Simulation summary

C5Si (P3m1, no. 156) / r²SCAN / calculated band gap 1.71 eV
InSc3O6 (Pm, no. 6) / GGA-PBE / electron band mass 0.53 m_0
Ni (Fm-3m), +0.8% uniaxial strain along [001] / SCAN / volume 10.3 Å3/atom; vs observed: unstrained Ni (Fm-3m): volume = 10.94 Å³/atom (diffraction)
HfRhGe (P-62m, no. 189), -2% (0001) biaxial strain / r²SCAN (remark: doubtful) / strain energy 10.50 meV atom⁻¹
GeSSe, 2D form / GGA-PBEsol / average two-dimensional elastic modulus E_2D 52.74 N/m
BaPbZr2O6 (Pmm2), -0.5% uniaxial strain along [001] / GGA-PBEsol / unit-cell edge length a 4.153 Å / length of lattice vector b 5.892 Å / c lattice constant 5.901 Å / density 7.164 g/cc / avg. NN distance r_NN 2.161 Å / d_min(Zr–first shell) 2.003 Å
WReS2Se2 (P-6m2, no. 187) / GGA-PBEsol / density of states N(E) averaged over approximately E_F ± 0.2 eV 0.484 states/eV per atom / largest atomic spin magnetic moment 0.000 Bohr magnetons
Ca3SiSe (P3m1) / PET-OMat-S (machine-learned potential) (remark: without LO-TO splitting) / highest Γ-point phonon frequency 325 cm-1
Mg2SnGeO6 (R3, no. 146), uniaxially strained by +2% along [11-20], zero transverse strain / GGA-PBE / avg. NN distance r_NN 1.986 Å / d_min(Ge–first shell) 1.905 Å / longest Ge–neighbour distance in the first coordination sphere 2.017 Å
Rh2P (Pnma, no. 62) / GGA-PBE (remark: doubtful) / density of states N(E) averaged over approximately E_F ± 0.4 eV 0.640 states/eV per atom
half-Heusler LiMgP, uniaxially strained by +1% along [110], zero transverse strain / GGA-PBEsol / avg. NN distance r_NN 2.585 Å / d_min(P–first shell) 2.584 Å / longest P–neighbour distance in the first coordination sphere 2.602 Å
ordered CdS0.75Se0.25 (P3m1, no. 156) / RPBE (remark: without LO-TO splitting) / highest Γ-point phonon frequency 267 cm-1
LaYSc2O6 (P-3m1, no. 164) / r²SCAN / calculated band gap 3.80 eV
ZnAl2P2I2 (P1) / GGA-PBE / density 3.591 g/cc / avg. NN distance r_NN 2.429 Å / unit-cell edge length a 7.286 Å / length of lattice vector b 7.433 Å / c lattice constant 7.907 Å
WNbRh3Al7 (P312) / PET-OMAD-S (machine-learned potential) / polycrystalline shear modulus in the Voigt-Reuss-Hill approximation 63.09 GPa / Young's modulus E in the Hill approximation 166.3 GPa / elastic stiffness c11 239.5 GPa / elastic stiffness c12 129.1 GPa / elastic stiffness c13 89.60 GPa / elastic stiffness c33 277.5 GPa
FeIrMn2 (Fm-3m, no. 225), uniaxially strained by +1% along [001], zero transverse strain / GGA-PBE / density of states N(E) averaged over approximately E_F ± 0.2 eV 0.884 states/eV per atom / average v_F 3.181 10⁵ m/s / degree of spin polarisation around E_F 81.64 % / largest atomic spin magnetic moment 2.689 Bohr magnetons / strain energy 0.932 meV atom⁻¹ / uniaxial tensile stress (negative in compression) 2.571 GPa
ordered GeS0.5Se0.5 (Pmn2_1, no. 31), -1% (010) biaxial strain / rev-vdW-DF2 / hole conductivity effective mass (directional harmonic mean) 0.266 m_0
LiNbO3-type MgSnO3, P = 5 GPa / r²SCAN / density 5.860 g/cc / avg. NN distance r_NN 2.014 Å / smallest separation between any tin atom and another atom 2.020 Å
GaAlAsSb (R3m, no. 160) / PBE+D3(BJ) / electron band mass 0.08 m_0
CoNiC2O6 (R-3) / GGA-PBE / magnetic moment per atom 0.10 Bohr magnetons per atom
ReRu9 (P-6m2, no. 187) / LDA / density of states N(E) averaged over approximately E_F ± 0.2 eV 0.781 states/eV per atom
Tl4Ga4S3Se5 (P3m1, no. 156), +1% (0001) biaxial strain / r2SCAN+D3(BJ) / calculated lowest direct band-gap energy E_dir 0.188 eV
Ti4ZnPbC2 (P-6m2, no. 187), uniaxially strained by -2% along [11-20] / GGA-PBE / unit-cell edge length a 3.144 Å / c lattice constant 13.90 Å / density 6.896 g/cc / avg. NN distance r_NN 2.328 Å / d_min(Ti–first shell) 2.113 Å / longest Ti–neighbour distance in the first coordination sphere 2.144 Å
PdCoB2 (Pmn2_1, no. 31) / PET-OMat-S (machine-learned potential) / polycrystalline shear modulus in the Voigt-Reuss-Hill approximation 81.45 GPa / Young's modulus E in the Hill approximation 219.3 GPa